Calculated properties

We ran HSE06 on PtPdNi3 (C2/m, monoclinic) and found that its theoretical E_g is 0.00 eV.
We ran r2SCAN on NbInO4 (Cmmm, orthorhombic) and found that its bulk modulus B is 194 GPa. As measured, NbInO4 (P2/c) has a bulk modulus of 179 GPa (powder, synchrotron X-ray diffraction under pressure).